First-principles data

We ran DFT (LDA) on B1 LaN and found that its heat of formation is -1.52 eV atom⁻¹. In experiments on LaN (Fm-3m), the formation enthalpy is -302 kJ/mol (rock salt).

We ran rVV10 on CdCs₂Ge₃Se₈ (P2₁2₁2₁) and found that its heat of formation is -0.61 eV atom⁻¹.

When Bi7O5F11 (C2) is calculated with r2SCAN+rVV10, corrected for spin-orbit coupling, the heat of formation is -2.10 eV atom⁻¹.

When F₄MgSr (P2₁) is calculated with DFT-PBEsol, the heat of formation is -3.72 eV atom⁻¹.

We ran DFT-PBEsol on CuAl2-type NiZr₂ and found that its heat of formation is -0.35 eV atom⁻¹. When it is measured, the formation enthalpy is -112 kJ/mol (powder, calorimetry).

When rhombohedral perovskite Cl₃CsGe is calculated with DFT (r2SCAN), the heat of formation is -1.53 eV atom⁻¹.

When Mg₃N₄SiSr (I4₁/a) is calculated with r2SCAN+D3, the heat of formation is -1.25 eV atom⁻¹.

We ran revPBE+D3 on Si₃U (Pm3̄m) and found that its heat of formation is -0.54 eV atom⁻¹. In the lab, Si3U (Pm-3m) shows a formation enthalpy of -132.2 kJ/mol (direct-reaction calorimetry).

When TiS3 (P21/m) is calculated with RPBE, the heat of formation is -0.89 eV atom⁻¹.

When orthorhombic La₄Ni₃O₁₀ (Cmce) is calculated with RPBE, the heat of formation is -2.17 eV atom⁻¹.

When diopside (CaMgO₆Si₂) is calculated with PBE0, the heat of formation is -3.06 eV atom⁻¹. When it is measured, the formation enthalpy is -3.3181 eV/atom (diopside, 298.15 K).

We ran r2SCAN+D4 on B₆ClK₃O₁₀ (R3m) and found that its heat of formation is -2.58 eV atom⁻¹.

We ran PBE+D3 on B₄Be₄Na₂O₁₁ (P1) and found that its heat of formation is -2.52 eV atom⁻¹.

We ran SCAN on I₂Mn (P3̄m1) and found that its heat of formation is -0.72 eV atom⁻¹. In the lab, it shows a formation enthalpy of -59.3 kcal/mol, or -0.857 eV/atom (298 K).

When AuCdCsS₂ (Cmme) is calculated with DFT-PBE, the heat of formation is -0.75 eV atom⁻¹.

When C54 Si₂Ti is calculated with PBE+D3, the heat of formation is -0.68 eV atom⁻¹. When Si2Ti (Fddd) is measured, the formation enthalpy is -0.62 eV/atom (orthorhombic).

We ran revTPSS on Al₂Co₃O₁₂Si₃ garnet and found that its heat of formation is -2.25 eV atom⁻¹.

When antifluorite Mg₂Si is calculated with DFT (r2SCAN), the heat of formation is -0.20 eV atom⁻¹. In the lab, it shows a formation enthalpy of -67 kJ/mol.

We ran RPBE on defect stannite HgIn₂Te₄ and found that its heat of formation is -0.29 eV atom⁻¹.

When Cs3Bi2Br9 (P-3m1) is calculated with r2SCANh, the heat of formation is -1.44 eV atom⁻¹.

When delafossite CuFeO2 (R-3m) is calculated with vdW-DF2, the heat of formation is -1.21 eV atom⁻¹. Experimentally, CuFeO2 (R-3m) has a formation enthalpy of -127.3 kcal/mol (single crystal, 298 K).

We ran DFT (r2SCAN) on L12 FePd₃ (Pm3̄m) and found that its heat of formation is -0.16 eV atom⁻¹. When it is measured, the formation enthalpy is -63.99 kJ/mol, or -0.1658 eV/atom (high-temperature direct synthesis calorimetry).

We ran vdW-DF-cx on spinel Cr₂HgSe₄ and found that its heat of formation is -0.41 eV atom⁻¹.

When CGeV₂ (P6₃/mmc) is calculated with hybrid DFT (HSE06), the heat of formation is -0.57 eV atom⁻¹.

We ran RPBE on TlCl (Pm-3m) and found that its heat of formation is -1.00 eV atom⁻¹. When TlCl (Pm-3m) is measured, the formation enthalpy is -204 kJ/mol (cubic, 298 K).

We ran PBE+D3 on orthopyroxene-type GeMnO₃ (remark: D3 may have made this false) and found that its heat of formation is -1.59 eV atom⁻¹.

When cubic perovskite BaO₃Zr is calculated with optB86b-vdW, the heat of formation is -3.53 eV atom⁻¹. When it is measured, the formation enthalpy is -1780 kJ/mol (298 K, Barin's thermochemical tables).

We ran HSEsol on chalcopyrite CuInSe₂ and found that its heat of formation is -0.59 eV atom⁻¹. In the lab, CuInSe2 (I-42d) shows a formation enthalpy of -200 kJ/mol.

When D022 TaAl3 (I4/mmm) is calculated with LAK, the heat of formation is -0.37 eV atom⁻¹. In the lab, TaAl3 (I4/mmm) shows a formation enthalpy of -26.1 kcal/mol (298 K).

We ran OFR2 on antifluorite Na₂S and found that its heat of formation is -1.13 eV atom⁻¹. When Na2S (Fm-3m) is measured, the formation enthalpy is -389.1 kJ/mol (298 K).

We ran optB86b-vdW on half-Heusler HfPdSn and found that its heat of formation is -0.71 eV atom⁻¹.

When B20 FeGe (P213) is calculated with PBE+D3, the heat of formation is -0.19 eV atom⁻¹.